Calculations on tetragonal AuF4Rb (P4/mmm) (5 GPa) with PBEsol yield a volume per atom of 17.6 Å^3/atom. In the lab, AuF4Rb (I4/mcm) at ambient pressure shows a volume of 18.86 Å³/atom (diffraction).

Calculations on rhombohedral Co2Cu2Pt (R-3m) with PBEsol yield a volume per atom of 12.0 Å^3/atom.